IrTl3Na3O8 (space group R-3m)
functional: r²SCAN
principal component of the electric field gradient at the iridium site: 17.8 ×10²¹ V/m²
Ir quadrupolar asymmetry parameter ηQ: 0.00
unsigned quadrupole coupling constant (QCC) of Ir: 352 MHz
highest pure quadrupole resonance frequency of iridium: 176 MHz

Cd5TeSe4 (space group P3m1), mobile electrons
functional: r2SCAN + spin-orbit coupling
remark: The undoped crystal's own electrons and holes change the coefficient by 10 μV/K or more up to 10¹⁸ per cm³ at 600 K and up to 10¹⁹ at 900 K, and the second set's often at heavier doping and lower temperature too. Those values hang on the gap, and on giving electrons and holes the same relaxation time. r2SCAN usually makes a gap too narrow. HSE06 gives these bands a gap of 0.58 eV
maximum PF/τ at room temperature: 1.1 ×10¹⁰ W/(m K² s)
maximum PF/τ at 600 K: 2.7 ×10¹⁰ W/(m K² s)
maximum PF/τ at 900 K: 4.9 ×10¹⁰ W/(m K² s)

SrNiF6 (space group R-3m), holes
functional: HSE06 + spin-orbit coupling
S (600 K, doping 1e+18 cm⁻³): 759 uV/K
S (600 K, doping 1e+19 cm⁻³): 561 uV/K
S (600 K, doping 1e+20 cm⁻³): 364 uV/K
S (600 K, doping 1e+21 cm⁻³): 180 uV/K

Ru5Ir (space group P-62m), 193Ir Mössbauer spectrum
functional: r²SCAN
quadrupolar splitting for Ir: -0.28 mm/s
principal component of the electric field gradient at the iridium site: -1.80 ×10²¹ V/m²
Ir quadrupolar asymmetry parameter ηQ: 0.00

trigonal tellurium
functional: rev-vdW-DF2
calculated min. direct gap: 0.12 eV
expt.: band gap = 0.33 eV (single crystal, 10 K, absorption edge fitted with exciton theory)

FeRhIr2 (space group I4/mmm)
functional: r²SCAN
unsigned quadrupole coupling constant (QCC) of Ir: 81.6 MHz
highest pure quadrupole resonance frequency of iridium: 40.8 MHz

CoF3 (cobalt trifluoride) (space group P3_121)
functional: r2SCAN+U shifted to the HSE06 gap
ordinary refractive index at 589 nm: 1.66
refractive index nc at 589 nm: 1.68
expt.: CoF3 (R-3c): refractive index = 1.703 (at 589 nm, in the basal plane), refractive index = 1.726 (at 589 nm, along c)

Zn2HfSc (space group P4/mmm)
functional: r²SCAN
energy above the convex hull: 18 meV atom⁻¹
E_coh: 3.65 eV per atom
density of states at the Fermi energy: 0.61 per eV per atom
bare linear specific-heat coefficient γb: 5.76 mJ/(mol K²)
heat of formation with spin-orbit effects included: -0.312 eV per atom

HgPd4F12 (space group I4/mmm)
functional: r²SCAN
principal component of the electric field gradient at the mercury site: -2.65 ×10²¹ V/m²
Hg quadrupolar asymmetry parameter ηQ: 0.00
unsigned quadrupole coupling constant (QCC) of Hg: 24.8 MHz
highest pure quadrupole resonance frequency of mercury: 12.4 MHz

SnRhCa4 (space group C2/c)
functional: r²SCAN
V/N: 30 Å3/atom

Fe2VTi3 (space group P4/mmm)
functional: r²SCAN
principal component of the electric field gradient at the vanadium site: 3.77 ×10²¹ V/m²
V quadrupolar asymmetry parameter ηQ: 0.00
unsigned quadrupole coupling constant (QCC) of V: 4.74 MHz
highest pure quadrupole resonance frequency of vanadium: 1.02 MHz
principal component of the electric field gradient at the iron site: -1.73 ×10²¹ V/m²
Fe quadrupolar asymmetry parameter ηQ: 0.00

HfMnSr2S5 (space group Cmc2_1)
functional: r²SCAN
r.m.s. amplitude of vibration of hafnium parallel to the a axis at 298 K: 0.089 Å
rms vibrational amplitude of Hf in the b direction at 298 K: 0.088 Å
rms displacement of Hf along c at 298 K: 0.101 Å
r.m.s. amplitude of vibration of sulfur parallel to the a axis at 298 K: 0.091 Å
rms vibrational amplitude of S in the b direction at 298 K: 0.097 Å
rms displacement of S along c at 298 K: 0.103 Å

Zn5Au2Ru (space group I4/mmm)
functional: r²SCAN
unsigned quadrupole coupling constant (QCC) of Au: 94.6 MHz
highest pure quadrupole resonance frequency of gold: 47.3 MHz

Zn3MgTe4 (space group I-42m)
functional: r2SCAN+rVV10 and r2SCAN
polaron-renormalized hole effective mass: 0.65 m0

SrMgPt2Ge2 (space group P-3m1)
functional: r²SCAN
visible light transmittance of a 10 nm film: 43 %

monolayer arsenene stacked on monolayer BiClTe
functional: r2SCAN+rVV10 with HSE06 band edges
remark: this method failed a lab check: barrier for holes
valence-band offset (bottom layer minus the top layer): -0.220 eV

Sr2MgWO6 (space group I4/m), at 300 K
functional: r²SCAN
percent of heat-carrying phonon scattering due to four-phonon processes: 16
percentage contribution of tunneling to thermal conductivity: 25

AlMg2CuSe4 (space group I-42m)
functional: GW (G0W0 from r2SCAN)
calculated energy gap: 3.1 eV

TlOsOCl4 (space group C2/m)
functional: r2SCAN+rVV10
Tl quadrupolar asymmetry parameter ηQ: 0.43
principal component of the electric field gradient at the osmium site: -36.7 ×10²¹ V/m²
Os quadrupolar asymmetry parameter ηQ: 0.13
unsigned quadrupole coupling constant (QCC) of Os: 764 MHz
highest pure quadrupole resonance frequency of osmium: 383 MHz

KH4C2PO6 (space group P2_1)
functional: r²SCAN
√⟨u²⟩ per Cartesian component for K at 0 K: 0.066 Å
√⟨u²⟩ per Cartesian component for H at 0 K: 0.132 Å
√⟨u²⟩ per Cartesian component for C at 0 K: 0.064 Å
√⟨u²⟩ per Cartesian component for P at 0 K: 0.048 Å
√⟨u²⟩ per Cartesian component for O at 0 K: 0.071 Å

Cs3AuS (space group Pnma), 197Au Mössbauer spectrum
functional: r2SCAN+rVV10
quadrupolar splitting for Au: 0.42 mm/s
principal component of the electric field gradient at the gold site: 3.72 ×10²¹ V/m²
Au quadrupolar asymmetry parameter ηQ: 0.68

Co6Mn6Hf (space group Immm)
functional: r2SCAN + spin-orbit coupling
MCA constant: 0.29 MJ/m³
magnetic anisotropy energy (MAE): 0.026 meV per magnetic atom
anisotropy field: 0.35 T
dimensionless magnetic hardness (κ): 0.29
upper bound on (BH)_max: 481 kJ/m³

InPt2Ti2Sb (space group I-42d), valence-band holes
functional: HSE06 + spin-orbit coupling
maximum PF/τ at room temperature: 13 ×10¹⁰ W/(m K² s)
maximum PF/τ at 600 K: 27 ×10¹⁰ W/(m K² s)
maximum PF/τ at 900 K: 32 ×10¹⁰ W/(m K² s)

InS (space group Pnnm), Br on S's site
functional: r2SCAN with HSE06 band edges
remark: further charges may be stable
ε(+/-) − Ev: 2.14 eV
Ec − ε(+/-): 0.06 eV